DFT results

With DFT-PBE, we obtain for Ti₂VCN₂ [P-3m1] (remark: doubtful) a lattice constant a of 2.992 Å, a lattice constant c of 7.319 Å, a density of 5.463 g/cm³, a mean distance to the nearest neighbour of 2.107 Å and a shortest distance between two atoms of 2.084 Å.

Calculations on the (010) surface of ordered Cd₀.₂₅Zn₀.₇₅S [Amm2] (4.7 Å film) with DFT-PBEsol yield a mean distance to the nearest neighbour of 2.286 Å, a distance between the film's outermost nuclei of 3.783 Å and a shortest distance between two atoms of 2.257 Å.

Calculations on the (11-20) surface of hexagonal cadmium sulphide (10.5 Å film) with DFT-PBE yield an ionization energy of 6.06 eV. Measurements on CdS (P63mc) find an ionisation energy of 7.26 eV (photoemission).

With DFT-PBEsol, we obtain for the (11-20) surface of WZ aluminum arsenide (10.1 Å film) (remark: doubtful: it includes the strain energy of another functional's geometry) a surface energy of 0.72 J/m2.